DFT results

Compound	Symmetry	System	Theory	Remark	E$_{form}$ [eV per atom]	experiment
AgTaO$_{3}$ (silver tantalum oxide)	R3c	-	PBEsol	-	-2.05	-
Sc$_{2}$YAlO$_{6}$ (scandium yttrium aluminum oxide)	R3	-	PBE	-	-3.33	-
BInPSb	P3m1	-	LAK	doubtful: it includes the strain energy of another functional's geometry	0.14	-
InGaO$_{3}$ (indium gallium oxide)	R$\bar{3}$	-	PBEsol	doubtful: it includes the strain energy of another functional's geometry	-1.79	-
Mn$_{2}$CoNiSb$_{2}$ (manganese cobalt nickel antimonide)	R3m	-	PBE	doubtful: it includes the strain energy of another functional's geometry	-0.12	-
RbKS3	Cmc21	-	PBEsol	-	-0.84	-
wurtzite CSi	-	started as wurtzite	PBE	doubtful: it includes the strain energy of another functional's geometry	-0.24	CSi (β, cubic, F-43m): formation enthalpy = -65.3 kJ/mol (298 K)
Sn$_{2}$ZnTe$_{3}$ (tin zinc telluride)	P$\bar{3}$m1	-	PBE	-	-0.23	-
CaFe$_{2}$Te$_{4}$ (calcium iron telluride)	Imma	-	MACE-MPA-0 (machine-learned potential)	doubtful: it relaxed to a cell whose proportions differ from the given one's by over 8%	-0.26	-
Pt2Al3	P-3m1	-	r²SCAN	-	-1.10	formation enthalpy = -0.9846 eV/atom (quoted from the de Boer and Pretorius compilations)
CGeOSr	P3m1	-	PBE	doubtful: it includes the strain energy of another functional's geometry	0.07	-
intermetallic AuScGa$_{2}$	Fm$\bar{3}$m	-	PBE	-	-0.40	-
Bi$_{4}$Se$_{3}$Te$_{3}$	P2/m	-	r2SCAN+D3(BJ)	doubtful: it includes the strain energy of another functional's geometry	-0.34	-
NiIrGe (nickel iridium germanide)	P4/nmm	-	PBE	doubtful: it includes the strain energy of another functional's geometry	-0.13	-
Br$_{2}$CsIPb	P4/mmm	-	PBEsol	doubtful: it includes the strain energy of another functional's geometry	-1.33	-
Ni$_{2}$AlGe (nickel aluminum germanide)	Fm$\bar{3}$m	-	PBE	-	-0.38	-
S$_{3}$SeSnTa	P3m1	-	PBE+rVV10L	doubtful: it includes the strain energy of another functional's geometry	-0.57	-
PbSSeZn	P3m1	-	rev-vdW-DF2	-	-0.52	-
ScBi$_{2}$FeO$_{6}$ (scandium bismuth iron oxide)	R3	-	PBEsol	-	-1.85	-
TaVSe$_{5}$ (tantalum vanadium selenide)	I4mm	-	TPSS	doubtful: it includes the strain energy of another functional's geometry	-0.21	-
Hf$_{3}$SnS$_{8}$ (hafnium tin sulfide)	P$\bar{4}$m2	-	vdW-DF-C09	doubtful: it includes the strain energy of another functional's geometry	-1.28	-
WHfC2	R-3m	-	PBEsol	-	-0.56	-
ZnPtP2	R3m	-	PBEsol	-	-0.11	-
W$_{4}$MnSi (tungsten manganese silicide)	P4/mcc	-	PBE	-	-0.02	-